Calculated properties

monoclinic Sr2TeO5 in C2/c; HSE06@PBE; calculated energy band gap: 4.23 eV
monoclinic IrPtPd2Si4 in Pm; PET-OMat-S (machine-learned potential) (remark: without LO-TO splitting); ω_max(Γ): 401 cm-1
monoclinic HZO (HfZrO4) in P21; GLLB-SC (remark: doubtful); orientationally averaged effective hole mass (harmonic average): 3.289 m_0
Ruddlesden-Popper barium orthostannate, (001)-plane biaxial strain: -1.2%; rigid-ion Morse (force field); mean atomic volume: 16.1 Å^3/atom [lab value: unstrained Ba2SnO4 (I4/mmm): volume 16.17 Å³/atom (diffraction)]
tetragonal InHF2 in P4/mmm, (001)-plane biaxial strain: -2.4%, cell clamped out of plane; PBEsol+D3(BJ); orientationally averaged effective hole mass (harmonic average): 0.545 m_0; ΔE vs. the undeformed cell: 17.76 meV per atom; avg. in-plane stress (+ = tension): -7.361 GPa
trigonal GdBGeO5 in P31; PBE+U; E_f: -2.95 eV per atom
aluminum nitride (AlN), uniaxially strained by -0.5% along [0001]; SevenNet-l3i5+D3(BJ) (machine-learned potential); ΔE vs. the undeformed cell: 0.239 meV per atom; uniaxial tensile stress (negative in compression): -1.477 GPa
VMoSe2Te2, nanosheet; PBE; average distance from each atom to its closest neighbor: 2.578 Å; z_max − z_min of the atomic positions: 3.753 Å; lattice constant a: 3.405 Å; b-axis lattice constant: 5.983 Å; average distance from the V site to its 6 nearest neighbors: 2.609 Å